Computed values

Q: What does PBE+D3 give for In2O3 (R3m)?
A: The volume is 14.0 Å³/atom.
In the lab, In2O3 (R-3c) shows a volume of 12.61 Å³/atom (diffraction).

Q: What does r2SCAN give for wurtzite GaP?
A: The volume is 20.3 Å³/atom.
Experimentally, GaP (F-43m) has a volume of 20.24 Å³/atom (diffraction).

Q: What does r2SCAN+D3(BJ) give for CuPt-ordered GaP0.5As0.5?
A: The volume is 21.4 Å³/atom.

Task: estimate the PBEsol result for Mo2N4NbTi (Cm, #8) (at 1.5 GPa).
Answer: volume 9.9 Å³/atom

Q: What does rev-vdW-DF2 give for Ge2SbScSe5 (P3m1, #156)?
A: The volume is 24.0 Å³/atom.

Q: What does PET-MAD-S 1.6 (machine-learned potential) give for ordered TiSi0.5Ge0.5 (Pmmm, #47) (+3% biaxial strain in the (001) plane)?
A: The volume is 15.5 Å³/atom.

Q: What does PBE give for CoSe (Cmcm, #63)?
A: The volume is 14.8 Å³/atom.
In the lab, CoSe (P63/mmc) shows a volume of 15.12 Å³/atom (diffraction).

Task: estimate the PET-OMAD-S (machine-learned potential) result for MoO3 (Pnna, #52).
Answer: volume 13.7 Å³/atom
Experiment gives MoO3 (Pnma) a volume of 12.69 Å³/atom (diffraction).

Q: What does PET-OMAD-S (machine-learned potential) give for Al5In3P2As2Sb4 (Cm) (+0.8% biaxial strain in the (010) plane)?
A: The volume is 27.2 Å³/atom.

Task: estimate the PET-MAD-S 1.6 (machine-learned potential) result for Cd2SSe (P3m1).
Answer: volume 27.0 Å³/atom

Q: What does PBEsol+D3 give for GeO3Pb (Pm-3m, #221)?
A: The volume is 11.3 Å³/atom.
Measurements on GeO3Pb (R-3) find a volume of 17.08 Å³/atom (293 K, diffraction).

Q: What does GFN1-xTB (tight binding) give for In4PAs3 (R3m)?
A: The volume is 27.7 Å³/atom.